We ran r2SCAN meta-GGA on Rb2HgSnTe4 (I-42m) and found that its electron-phonon coupling λ with 0.05 holes per atom in r2SCAN is 0.244, its logarithmic mean energy of the phonons that couple with 0.05 holes per atom in r2SCAN is 5.4 meV, its superconducting temperature by anisotropic theory with 0.05 holes per atom in r2SCAN is 0.0 K and its superconducting temperature with 0.05 holes per atom in r2SCAN is 0.0 K.
When the (101) surface of Ag6SiO4(SO4) (I41/amd) is calculated with r2SCAN meta-GGA, the ionization energy is 5.86 eV.
When a (112)-oriented surface of Mn2Fe3Al3 (Immm) is calculated with r2SCAN meta-GGA, the surface energy is 1.93 J/m2.
We ran r2SCAN meta-GGA on a (111)-oriented surface of Ag2TeO3 (silver tellurite) (P21/c) and found that its surface energy is 0.37 J/m2.
When ordered Hg0.75Cd0.25Te (P-43m) (temperature: 300) is calculated with HSE06 hybrid DFT, the lattice thermal conductivity in its best direction at 300 K by the Boltzmann equation in HSE06 is 1.10 W/(m K), the mean lattice thermal conductivity with one isotope of each element at 300 K by the Boltzmann equation in HSE06 is 1.11 W/(m K), the share of the heat-carrying phonons' scattering that is by four-phonon collisions at 300 K by the Boltzmann equation in HSE06 is 37.0 %, the free path beyond which half of the heat is carried at 300 K by the Boltzmann equation in HSE06 is 33.3 nm, the lattice thermal conductivity along a at 300 K by the Boltzmann equation in HSE06 is 1.10 W/(m K) and the lattice thermal conductivity along b at 300 K by the Boltzmann equation in HSE06 is 1.10 W/(m K).
We ran r²SCAN+rVV10 on Sb3AsS6 (Pmc21) and found that its volume is 24.0 Å³/atom.
We ran HSE06 hybrid DFT on Ag2Ta4O11 (R-3c) and found that its net magnetic moment is 0.00 μB/atom.
When LiSrIn4 (Immm) is calculated with r2SCAN meta-GGA, the volume is 27.2 Å³/atom.
We ran Boltzmann equation in r²SCAN on CuZn2GaS4 (I-42m) and found that its share of the lattice thermal conductivity that is tunnelling between modes at 300 K by the Boltzmann equation in r2SCAN is 1.34 %, its ratio of the best direction's lattice thermal conductivity to the worst's at 300 K by the Boltzmann equation in r2SCAN is 1.06, its lattice thermal conductivity in its worst direction at 300 K by the Boltzmann equation in r2SCAN is 15.87 W/(m K), its mean width of the phonons, as a share of their frequency, at 300 K by the Boltzmann equation in r2SCAN is 2.29 % and its mean lattice thermal conductivity in r2SCAN at 300 K is 16.18 W/(m K).
As measured, LuVO4 (I41/amd) has a thermal conductivity of 8 W/(m K) (single crystal, along c, undoped, approximate literature average). When scheelite-type LuVO4 (I41/a) is calculated with Boltzmann equation in r²SCAN, the share of the lattice thermal conductivity that is tunnelling between modes at 300 K by the Boltzmann equation in r2SCAN is 6.00 %, the ratio of the best direction's lattice thermal conductivity to the worst's at 300 K by the Boltzmann equation in r2SCAN is 1.24, the lattice thermal conductivity in r2SCAN at 300 K in the worst direction is 5.42 W/(m K), the mean width of the phonons, as a share of their frequency, at 300 K by the Boltzmann equation in r2SCAN is 1.80 % and the mean lattice thermal conductivity at 300 K by the Boltzmann equation in r2SCAN is 6.29 W/(m K).
We ran r2SCAN meta-GGA on Ba5Ga6O14 (Cmc21) and found that its electronic permittivity is 3.44.
When SrCaPrSbO6 (P-1) is calculated with Meep, on r²SCAN with the gap of HSE06, the wire-grid extinction ratio at 193 nm is 9.6 dB and the wire-grid transmittance at 193 nm is 49 %.
We ran HSE06 hybrid DFT on In4GeS4 (Pa-3) and found that its calculated band gap is 2.02 eV.
When CrV2Te4 (C2/m) is calculated with r2SCAN meta-GGA, the formation energy is -0.54 eV/atom.
We ran strained cells' stresses (r²SCAN) on HgCdS2 (Pna21) and found that its longitudinal modulus, as AMSET was given it is 80 GPa.
When Rh7B3 (P63mc) is calculated with Meep, on r²SCAN, the wire-grid extinction ratio at 365 nm is 26.8 dB and the wire-grid transmittance at 365 nm is 66 %.
We ran r2SCAN meta-GGA on Nb5Ge (Cmmm) and found that its bulk modulus is 177 GPa.
We ran Boltzmann equation in r²SCAN on RbCd(SCN)3 (P21/c) and found that its mean width of the phonons, as a share of their frequency, at 300 K by the Boltzmann equation in r2SCAN is 24.09 %.
As measured, In2Te3 (F-43m) has a band gap of 1.0 eV (298 K). We ran optB86b-vdW on Bi2Te3-type indium(III) telluride and found that its calculated band gap is 0.00 eV.
Measurements on CdIn4I6 (P4/mnc) find a volume of 36.39 Å³/atom (diffraction). We ran r2SCAN meta-GGA on CdIn4I6 (P4/mnc) and found that its volume is 37.5 Å³/atom.
We ran HSE06 hybrid DFT on TlBS2 (R-3m) and found that its calculated band gap is 2.42 eV.
We ran r²SCAN+rVV10 on Hg4BeSe5 (I-4) and found that its net magnetic moment is 0.00 μB/atom.
We ran r2SCAN meta-GGA on Cu2MgSiSe2S2 (Pmn21) and found that its shear modulus is 28 GPa and its Young's modulus is 74 GPa.
When Bi2MgTiO6 (bismuth magnesium titanate) (R3) is calculated with r2SCAN meta-GGA, the lattice thermal conductivity along a at 300 K by the Boltzmann equation in r2SCAN is 2.50 W/(m K), the lattice thermal conductivity along b at 300 K by the Boltzmann equation in r2SCAN is 2.50 W/(m K), the lattice thermal conductivity along c at 300 K by the Boltzmann equation in r2SCAN is 2.40 W/(m K), the free path beyond which half of the heat is carried at 300 K by the Boltzmann equation in r2SCAN is 30.7 nm, the mean lattice thermal conductivity with one isotope of each element at 300 K by the Boltzmann equation in r2SCAN is 2.47 W/(m K) and the share of the heat-carrying phonons' scattering that is by four-phonon collisions at 300 K by the Boltzmann equation in r2SCAN is 23.8 %.
When a (110)-oriented surface of InSe (indium monoselenide) (I4/mmm) is calculated with r2SCAN meta-GGA, the surface energy is 0.24 J/m2.
We ran r²SCAN+rVV10 on Li2Sr2Nb3O10 (I4/mmm) and found that its width of the clear window above the lowest plasmon is 2.46 eV, its width of the hyperbolic range of photon energy is 0.60 eV, its chroma C* is 11, its lightness L* is 35, its redness a* is -3 and its yellowness b* is -10.
We ran r2SCAN meta-GGA on Y4Al4O11 (P1) and found that its formation energy is -3.46 eV/atom.
When half-Heusler zirconium nickel tin is calculated with r²SCAN+rVV10 with independent particles and HSE06's gap, at long wavelengths, the long-wave birefringence by independent particles is 0.000 and the long-wave refractive index by independent particles is 4.38.
We ran r²SCANh on Ho2Sn2O7 (holmium stannate) (Fd-3m) (remark: 4f moments left out) and found that its net magnetic moment is 0.00 μB/atom.
We ran Meep, on r²SCAN on PbO2 (lead dioxide) (Pnma) and found that its wire-grid extinction ratio at 248 nm is 13.4 dB and its wire-grid transmittance at 248 nm is 58 %.
We ran Boltzmann equation in r²SCAN+U on YCu3O2(SeO3)2Cl (Pmmn) and found that its mean width of the phonons, as a share of their frequency, in r2SCAN+U at 300 K is 9.4 %.
When CuNiGeO4 (Imma) is calculated with r²SCAN+U, the largest atomic moment is 1.64 μB, the magnetisation is 0.00 T and the lead of parallel spins over the best other order is -34 meV per magnetic atom.